| Crystal | Space group | Case | measured | Method | Remark | Result |
|---|---|---|---|---|---|---|
| MgBi2O6 | P42/mnm | +1% biaxial strain in the (001) plane, other dimensions held | - | r2SCAN meta-GGA | - | energy relative to the unstrained cell 2.254 meV/atom; mean in-plane stress, positive in tension 2.745 GPa |
| VNb | Cmmm, #65 | - | - | PBEsol+DMFT | - | largest lasting moment of a d shell in the paramagnet 0.434 μB; largest instantaneous moment of a d shell 1.946 μB; mass enhancement of the quasiparticles 1.335 |
| Al4Se5S | P1 | - | - | DFT (PBEsol) | - | longitudinal speed of sound in a polycrystal 4.072 km/s; transverse speed of sound in a polycrystal 2.422 km/s; elastic Debye temperature 277.2 K |
| SrP | C2/m, #12 | - | - | DFT (PBEsol) | - | density of states within about 0.2 eV of the Fermi level 0.137 states/eV per atom |
| CaZrIr$_{2}$ | P4/mmm, #123 | ε$_{biax}$ = -3% in the (001) plane | - | HSE06 hybrid DFT | - | density of states within about 0.2 eV of the Fermi level 0.272 states/eV per atom; energy relative to the unstrained cell 30.22 meV/atom; mean in-plane stress, positive in tension -8.536 GPa |
| K$_{2}$ZnGeCl$_{6}$ | R3, #146 | ε$_{biax}$ = +3% in the (10$\bar{1}$0) plane | - | HSE06 hybrid DFT | - | lowest optical phonon at the zone centre (negative if imaginary) 32.03 cm⁻¹ |
| CaAgGe | P63/mmc | - | - | r2SCAN meta-GGA | - | Drude plasma energy (mean over directions) 4.963 eV; Drude plasma energy (in the basal plane) 4.063 eV; Drude plasma energy (along c) 6.394 eV; resistivity times mean free path, ρλ (mean over directions) 13.34 10⁻¹⁶ Ω m²; resistivity times mean free path, ρλ (in the basal plane) 19.89 10⁻¹⁶ Ω m²; resistivity times mean free path, ρλ (along c) 8.039 10⁻¹⁶ Ω m² |
| MgIn$_{2}$S$_{2}$Te$_{2}$ | C2, #5 | - | - | DFT (PBEsol) | - | elastic Debye temperature 187.0 K |
| Mg2Co3In | Cmmm | on the lattice of Mg2Rh3In | - | PET-OMat-S (machine-learned potential) | without LO-TO splitting | highest zone-center phonon 266 cm-1 |
| KNaCdSe2 | I-4m2 | - | - | DFT (PBEsol) | - | hole mass (harmonic mean over directions) 0.359 m_e; shear modulus (Hill average) 5.32 GPa; Young's modulus (Hill average) 14.75 GPa; elastic constant C11 49.84 GPa; elastic constant C12 10.64 GPa |
| Cd$_{5}$NiO$_{6}$ | C2/m, #12 | - | - | HSE06 hybrid DFT | - | calculated band gap 1.13 eV |
| SrMg$_{2}$AsBi | P3m1, #156 | - | - | r2SCAN meta-GGA | - | volume 28.4 Å³/atom |
| ScVO$_{4}$ | P2/c, #13 | - | ScVO4 (I41/a): highest zone-centre phonon 826.1 cm⁻¹ (powder, Raman) | DFT (PBEsol) | without LO-TO splitting | highest zone-center phonon 846 cm-1 |
| CoPt$_{2}$Ni | P4/mmm, #123 | - | - | SevenNet-l3i5 (machine-learned potential) | - | formation energy -0.12 eV/atom |
| Ni$_{2}$AgCuIn$_{2}$ | P3m1, #156 | ε$_{biax}$ = -3% in the (11$\bar{2}$0) plane | - | r2SCAN meta-GGA | - | volume 14.6 Å³/atom |
| hexagonal BaF$_{2}$ | - | - | BaF2 (Fm-3m): smallest direct gap 11.0 eV (far-UV reflectance) | HSE06 hybrid DFT | - | calculated smallest direct gap 8.171 eV |
| ordered In$_{0.6}$Ga$_{0.4}$P$_{0.8}$As$_{0.2}$ | Imm2, #44 | ε$_{biax}$ = -1% in the (001) plane | - | r2SCAN+rVV10 | - | volume 23.5 Å³/atom |
| Pt6SnPb5 | R32 | - | - | AM05 | - | density of states within about 0.4 eV of the Fermi level 0.454 states/eV per atom |
| BAl4As4Sb | Imm2 | - | - | DFT (PBEsol) | - | lowest optical phonon at the zone centre (negative if imaginary) 48.25 cm⁻¹; mean lattice thermal conductivity at 300 K 14.62 W/(m K); mean lattice thermal conductivity at 300 K with a single isotope of each element 14.70 W/(m K) |
| K$_{3}$BrI$_{2}$ | P$\bar{3}$m1, #164 | - | - | DFT (PBEsol) | without LO-TO splitting | highest zone-center phonon 137 cm-1 |
| W2MoPt | P4/mmm | - | - | DFT (PBEsol) | - | volume 15.3 Å³/atom |
| B4P2AsSb | Amm2 | - | - | DFT (PBEsol) | doubtful | static dielectric constant 10.6 |
| Ti$_{2}$VSn | P4/mmm, #123 | lattice fixed to that of Ti$_{2}$TaSn | - | r2SCAN meta-GGA | - | resistivity from phonons at 300 K (in the basal plane) 62.19 μΩ cm; resistivity from phonons at 300 K (along c) 63.44 μΩ cm; electron-phonon coupling constant λ 0.653; electrons' mean free path at 300 K 2.429 nm |
| In$_{2}$ZrF$_{6}$ | P$\bar{3}$m1, #164 | ε$_{biax}$ = -2.4% in the (0001) plane | - | HSE06 hybrid DFT | - | calculated smallest direct gap 4.397 eV |